DFT results

[SevenNet-0 (machine-learned potential)] AlRu4Nb2Ti (space group R-3m), (0001) plane strained biaxially by +1%: strain energy = 1.746 meV atom⁻¹, average in-plane normal stress (+ tensile, − compressive) = 1.810 GPa
[PBEsol] Al2GaIn2BAs6 (space group P1), Cm site ordering, fraction of unlike pairs = 30%: mean atomic volume = 23 Å^3/atom
[HSE06] C3NH5I, sheet, using the C3NH5Br cell parameters: lowest zone-center optical phonon frequency (negative if imaginary) = 18.88 cm⁻¹
[PBEsol] GaPdRhFe (space group F-43m) (remark: doubtful: the cell is unstable against strain in DFT): single-crystal elastic constant C11 = 182.0 GPa, single-crystal elastic constant C12 = 207.3 GPa, single-crystal elastic constant C44 = 83.77 GPa
[r2SCAN] ZnNaSb (space group P4/nmm), (001) plane strained biaxially by -1.5%: mean atomic volume = 24 Å^3/atom [lab value: unstrained ZnNaSb (P4/nmm): volume = 24.61 Å³/atom (diffraction)]
[MS-B86bl] NiTaSi2 (space group Cmcm) (remark: doubtful: it relaxed to a cell whose proportions differ from the given one's by over 8%): DOS within ~0.2 eV of EF = 0.430 states/eV per atom
[r2SCAN] Rh7Cd (space group Fm-3m), on the lattice of Rh7In: DOS within ~0.2 eV of EF = 1.143 states/eV per atom
[r2SCAN] Bi2Se3 (space group P31c), (10-10) plane strained biaxially by -1%: average electron effective mass = 0.24 mₑ [lab value: unstrained Bi2Se3 (R-3m): electron mass = 0.16 m_e (density-of-states, from transport, extrapolated to band edge)]